Within r2SCAN and r2SCAN+rVV10, Rb2AgVS4 (Fddd) is found to have an electronic permittivity of 4.29, an ionic permittivity of 2.53, a refractive index of 2.07, a birefringence of 0.360, a reflectance below the gap of 0.122 and an electronic polarisability of 27.4 Å³ per formula unit.
AgIn2AsS2 (I-4m2) was studied in r2SCAN+rVV10, where its highest mode slope equals 6.0 cm-1/GPa, its highest mode Gruneisen parameter equals 1.22, its least Gruneisen parameter of modes from 50 cm-1 equals 1.12 and its bulk modulus equals 61 GPa.
Within r2SCAN+U and HSE06, MnSiO3 (P21/c) is found to have an electronic permittivity of 3.02, an ionic permittivity of 5.49, a refractive index of 1.74, a birefringence of 0.032, a reflectance below the gap of 0.073 and an electronic polarisability of 5.53 Å³ per formula unit. When MnSiO3 (rhodonite, P-1) is measured, the refractive index is 1.73 (at 589 nm, anisotropic crystal) and the size of the birefringence is 0.014 (natural gem material).
Within r2SCAN+U, FeSbO2F2 (C2/c) (at 300 K) is found to have a lattice thermal conductivity (a) of 7.9 W/(m K), a lattice thermal conductivity (b) of 4.7 W/(m K) and a lattice thermal conductivity (c) of 6.6 W/(m K).
In2Si2O7 (Fd-3m) was studied in r2SCAN, where its calculated band gap equals 2.67 eV.
MgGeAs2 (I-42d) was studied in r2SCAN (remark: signs depend on the cell's orientation), where its ions' part of the Pockels coefficient (r63) equals 0.97 pm/V and its ions' part of the Pockels coefficient (r41) equals 0.80 pm/V.
Within r2SCAN, CdZn2O3 (Cc) is found to have an elastic constant (C46) of -17.2 GPa.
AgAuS4 (P2/c) was studied in r2SCAN, where its rms displacement along one axis at 298 K (Ag) equals 0.153 Å, its rms displacement along one axis at 298 K (Au) equals 0.100 Å and its rms displacement along one axis at 298 K (S) equals 0.112 Å.
Within HSE06 with spin–orbit coupling, AgCuGa2O4 (P-6m2) is found to have a undoped conductivity over relaxation time (a, 900 K) of 0.00043 ×10¹⁸ per Ω m s and a undoped conductivity over relaxation time (c, 900 K) of 0.00047 ×10¹⁸ per Ω m s.
CdGa4Sb4S (R3m) was studied in r2SCAN with spin–orbit coupling (remark: The undoped crystal's own electrons and holes change the coefficient by 10 μV/K or more up to 10¹⁸ per cm³ at 600 K and up to 10¹⁹ at 900 K, and the second set's often at heavier doping and lower temperature too. Those values, of which some even have their sign reversed, hang on the gap, and on giving electrons and holes the same relaxation time. r2SCAN usually makes a gap too narrow. HSE06 gives these bands a gap of 0.55 eV), where its undoped carriers of each sign (300 K) equals 1.2e+16 per cm³, its undoped carriers of each sign (600 K) equals 4e+17 per cm³ and its undoped carriers of each sign (900 K) equals 2e+18 per cm³.
Within r2SCAN, Bi2Cu2O2SeS (P4mm) (remark: signs depend on the cell's orientation) is found to have a piezoelectric strain coefficient (d15) of 18.4 pC/N, a piezoelectric strain coefficient (d31) of 0.7 pC/N and a piezoelectric strain coefficient (d33) of 7.7 pC/N.
Electrons as charge carriers in ordered CuGa0.5Al0.5Se2 (I-4) was studied in HSE06 with spin–orbit coupling, where its highest power factor over relaxation time (with a coefficient of at least 100 microvolt per K, 600 K) equals 4.1 ×10¹⁰ W/(m K² s) and its highest power factor over relaxation time (with a coefficient of at least 100 microvolt per K, 900 K) equals 8.1 ×10¹⁰ W/(m K² s).
Within r2SCAN with spin–orbit coupling, electrons as charge carriers in CdO (P3m1) (remark: The undoped crystal's own electrons and holes change the coefficient by 10 μV/K or more up to 10¹⁸ per cm³ at 300 K, up to 10¹⁸ at 600 K and up to 10¹⁹ at 900 K, and the second set's often at heavier doping and lower temperature too. Those values hang on the gap, and on giving electrons and holes the same relaxation time. r2SCAN usually makes a gap too narrow. HSE06 gives these bands a gap of 1.04 eV) is found to have a Seebeck coefficient at 300 K (doping 1e+18 per cm³) of -132 μV/K and a Seebeck coefficient at 300 K (doping 1e+19 per cm³) of -58 μV/K.
Within r2SCAN+rVV10, Ba2SiTe2Se2 (P21/m) (at 300 K) is found to have a lattice thermal conductivity of 1.1 W/(m K), an isotopically pure lattice thermal conductivity of 1.1 W/(m K), a lattice thermal conductivity in 100 nm grains of 0.86 W/(m K), a lattice thermal diffusivity of 0.94 mm²/s, an isochoric heat capacity of 1.18 MJ/(m³ K) and a heat capacity weighted anharmonic linewidth percent of frequency of 2.1.
Within r2SCAN, Sr2ZnN2 (I4/mmm) is found to have a mean on site force constant (Sr) of 101 N/m, a mean on site force constant (Zn) of 230 N/m and a mean on site force constant (N) of 156 N/m.
Within r2SCAN, Sr2NiN2 (I4/mmm) (at 300 K) is found to have a lattice thermal conductivity (a) of 9.0 W/(m K), a lattice thermal conductivity (b) of 9.0 W/(m K) and a lattice thermal conductivity (c) of 9.8 W/(m K).
Within r2SCAN, Ta2Ir2GaSb (I-42d) (remark: signs depend on the cell's orientation) is found to have a piezoelectric stress coefficient (e14) of 0.38 C/m² and a piezoelectric stress coefficient (e36) of 0.41 C/m².
Ba3Cu2O5 (Immm) was studied in r2SCAN, where its calculated band gap equals 0.90 eV.
Within r2SCAN, delafossite CuInO2 (remark: without LO-TO splitting) is found to have a top optical phonon of 671 cm⁻¹. Experiment gives it a highest zone-centre phonon of 678 cm⁻¹ (3-layer polytype, powder, Raman).
Within HSE06 with spin–orbit coupling, electrons as charge carriers in Cs2Te2 (Pbam) is found to have a Seebeck coefficient at 300 K (doping 1e+18 per cm³) of -586 μV/K, a Seebeck coefficient at 300 K (doping 1e+19 per cm³) of -389 μV/K, a Seebeck coefficient at 300 K (doping 1e+20 per cm³) of -201 μV/K and a Seebeck coefficient at 300 K (doping 1e+21 per cm³) of -55 μV/K.
Within r2SCAN, RbGaH2 (Pnma) is found to have a vibrational free energy (50 K) of 95 meV/atom, a vibrational free energy (100 K) of 90 meV/atom, a vibrational free energy (200 K) of 75 meV/atom, a vibrational free energy (298 K) of 52 meV/atom, a vibrational free energy (600 K) of -50 meV/atom and a vibrational free energy (1000 K) of -234 meV/atom.
Holes in Ni3InN (Pm-3m) was studied in HSE06 with spin–orbit coupling, where its Seebeck coefficient at 900 K (doping 1e+18 per cm³) equals 20 μV/K, its Seebeck coefficient at 900 K (doping 1e+19 per cm³) equals 20 μV/K, its Seebeck coefficient at 900 K (doping 1e+20 per cm³) equals 20 μV/K and its Seebeck coefficient at 900 K (doping 1e+21 per cm³) equals 21 μV/K.
Within r2SCAN with spin–orbit coupling, electrons in K3HSe2O8 (C2/c) is found to have a Seebeck coefficient at 900 K (doping 1e+18 per cm³) of -573 μV/K, a Seebeck coefficient at 900 K (doping 1e+19 per cm³) of -376 μV/K, a Seebeck coefficient at 900 K (doping 1e+20 per cm³) of -189 μV/K and a Seebeck coefficient at 900 K (doping 1e+21 per cm³) of -48 μV/K.
SnBr2 (Pnma) was studied in r2SCAN+rVV10, where its rms displacement along one axis at 0 K (Sn) equals 0.051 Å and its rms displacement along one axis at 0 K (Br) equals 0.053 Å.
Holes in BaMoON2 (C2221) was studied in HSE06 with spin–orbit coupling, where its highest power factor over relaxation time (300 K) equals 17 ×10¹⁰ W/(m K² s), its highest power factor over relaxation time (600 K) equals 26 ×10¹⁰ W/(m K² s) and its highest power factor over relaxation time (900 K) equals 29 ×10¹⁰ W/(m K² s).
RbH3P2O6 (P-1) was studied in r2SCAN, where its mean phonon frequency (Rb) equals 62 cm-1, its mean phonon frequency (H) equals 1471 cm-1, its mean phonon frequency (P) equals 584 cm-1 and its mean phonon frequency (O) equals 480 cm-1.
Zn3Ga2Se6 (R3) was studied in r2SCAN, where its electronic permittivity equals 6.47, its ionic permittivity equals 3.22, its refractive index equals 2.54, its birefringence equals 0.038, its reflectance below the gap equals 0.190 and its electronic polarisability equals 40.6 Å³ per formula unit.
ordered CuIn0.5Al0.5Te2 (I-4) was studied in r2SCAN+rVV10 and r2SCAN, where its elastic constant (C16) equals 0.2 GPa.
Within r2SCAN+rVV10, C2H6O (Pc) is found to have a mean on site force constant (C) of 819 N/m, a mean on site force constant (H) of 228 N/m and a mean on site force constant (O) of 487 N/m.
SrSnTe2 (P4/mmm) was studied in r2SCAN with spin–orbit coupling (remark: The undoped crystal's own electrons and holes change the coefficient by 10 μV/K or more up to 10¹⁸ per cm³ at 600 K and up to 10¹⁹ at 900 K, and the second set's often at heavier doping and lower temperature too. Those values hang on the gap, and on giving electrons and holes the same relaxation time. r2SCAN usually makes a gap too narrow. HSE06 gives these bands a gap of 0.50 eV), where its undoped conductivity over relaxation time (300 K) equals 0.0013 ×10¹⁸ per Ω m s, its undoped conductivity over relaxation time (600 K) equals 0.097 ×10¹⁸ per Ω m s and its undoped conductivity over relaxation time (900 K) equals 0.64 ×10¹⁸ per Ω m s.
Holes in BiCuSCl2 (Cmcm) was studied in HSE06 with spin–orbit coupling, where its Seebeck coefficient at 600 K (doping 1e+18 per cm³) equals 741 μV/K, its Seebeck coefficient at 600 K (doping 1e+19 per cm³) equals 542 μV/K, its Seebeck coefficient at 600 K (doping 1e+20 per cm³) equals 346 μV/K and its Seebeck coefficient at 600 K (doping 1e+21 per cm³) equals 160 μV/K.
Holes in Sr2P2Se6 (P21/c) was studied in r2SCAN with spin–orbit coupling, where its highest power factor over relaxation time (300 K) equals 8.7 ×10¹⁰ W/(m K² s), its highest power factor over relaxation time (600 K) equals 14 ×10¹⁰ W/(m K² s) and its highest power factor over relaxation time (900 K) equals 15 ×10¹⁰ W/(m K² s).